compound & symmetry & case & theory & remark & result & measured \\
\hline
Mo1 V4 & - & slab model of the (0001) surface, approximately 9 Å thick, {111} in cubic notation, with tantalum replacing the outermost vanadium & vdW-DF3-opt1 & - & calculated band gap E$_g$ 0.00 eV & - \\
WMoPtAl9 & P312 & Zn substituting for Al (site 4 of 4), 1 in 27 & PBEsol & - & substitution energy 0.16 eV & - \\
B1 C2 Cs1 F8(010) surface & No. 11 & 7.5 Å slab & PBEsol & - & surface energy 0.06 J m⁻² & - \\
AlGaBi2V4O16 & P1 & - & PBEsol & - & GaBiV$_2$O$_8$–AlBiV$_2$O$_8$ mixing energy (P$\bar{1}$ endmembers as reference) 0.541 meV per atom & - \\
Fr1 H2 Na1(100) surface & No. 129 & 13.5 Å slab & PBEsol & - & surface energy 0.23 J m⁻² & - \\
As3 Ga2 In1 & No. 25 & - & MS0 & - & calculated max. energy gap near E$_F$ 0.207 eV; calculated gap between the highest occupied and lowest unoccupied levels 0.207 eV & - \\
Al3 Ti2 & - & slab model of the (100) surface, approximately 8 Å thick, {110} in cubic notation, with germanium replacing the outermost aluminum & PBEsol & - & ⟨d$_{NN}$⟩ 2.680 Å; z$_{max}$ − z$_{min}$ of the atomic positions 6.694 Å; nearest-neighbor distance between a substituted site and the rest of the film 2.629 Å & - \\
MAX-phase Ti$_2$GaC & - & Ti-site Sc (Sc$_{\mathrm{Ti}}$), 1/16 substitution & HSEsol & - & density of states within about 0.4 eV of the Fermi energy 0.285 states/eV per atom & - \\
Ni1 Ti2(110) surface & No. 63 & 8.5 Å slab & PBEsol & - & surface energy 2.30 J m⁻² & - \\
Co1 Ir4 Pt3 Sr8 & No. 160 & - & r²SCAN & doubtful: it includes the strain energy of another functional's geometry & formation energy -0.46 eV atom⁻¹ & - \\
Mo1 Ti2 & No. 139 & - & PBEsol & - & calculated band gap E$_g$ 0.00 eV & - \\
Al1 Ga1 Se3 & - & neutral Al antisite on the Ga site (Al$_{\mathrm{Ga}}$) in a sheet, 30 atoms/cell & HSE03 & doubtful & ionization energy 6.87 eV & - \\
V2IrTe6 & C2/m & (110) surface, 7.7 Å film & LDA & - & net spin moment 0.24 μB per atom & - \\
Al1 In2 P1 Sb2 & No. 156 & neutral Sb vacancy (V$_{\mathrm{Sb}}$) (site 1 of 4), 48-atom host supercell, chemical potentials taken from the elemental phases & PBEsol & - & formation energy 1.97 eV & - \\
Al1 C1 Nb1 W1 & No. 164 & Al-site Ge (Ge$_{\mathrm{Al}}$), 1/8 substitution & HISS+SOC & - & density of states within about 0.4 eV of the Fermi energy 0.346 states/eV per atom & - \\
wurtzite-derived Mg$_2$PN$_3$ & - & P-site Se (Se$_{\mathrm{P}}$), 1/6 substitution & HSE06 & doubtful & calculated max. energy gap near E$_F$ 1.726 eV & undoped Mg2PN3 (Cmc21): band gap = 5.0 eV (powder, diffuse reflectance) \\
ordered InCl$_{0.6}$I$_{0.4}$(100) surface & No. 12 & 12.7 Å slab & PBEsol & - & electron affinity χ 3.35 eV & - \\
N1 Zr2 & No. 164 & - & LDA & - & calculated band gap E$_g$ 0.00 eV & - \\
chalcopyrite cadmium silicon arsenide & No. 122 & Si-site Mn (Mn$_{\mathrm{Si}}$), with 10% manganese & PBEsol+DMFT & - & largest long-lived d-shell local moment in the paramagnetic state 3.955 μB; maximum short-time (τ = 0) d-shell moment 4.113 μB & - \\
Br3 K1 Tl2(010) surface & No. 71 & 13.1 Å slab & PBEsol & - & surface energy 0.10 J m⁻² & - \\
Ba3In2WO9 & P-3m1 & neutral Ba vacancy (site 1 of 2), 45-atom cell & PBEsol & - & total magnetic moment per cell 2 μB; maximum spin magnetic moment on a single atom 0.271 μB & - \\
Hf8 Sn1(110) surface & No. 139 & 13.4 Å slab & HISS & - & density of states within about 0.2 eV of the Fermi energy 1.103 states/eV per atom & - \\
CdSnSe2 & P-1 & neutral Cd-on-Sn antisite (site 2 of 2), 24-atom cell, from the pure elements & PBEsol & - & formation energy -0.09 eV & - \\
Bi4 Pt4 Ti3 & No. 121 & - & HSE06 & - & calculated band gap E$_g$ 0.82 eV & - \\